Simulation summary

nickel tin fluoride NiSnF6 (R-3, rhombohedral), at 5 GPa by DFT (r2SCAN) -> atomic volume 11.6 Å3/atom; vs experiment: NiSnF6 (R-3) at ambient pressure: volume = 13.18 Å³/atom (diffraction)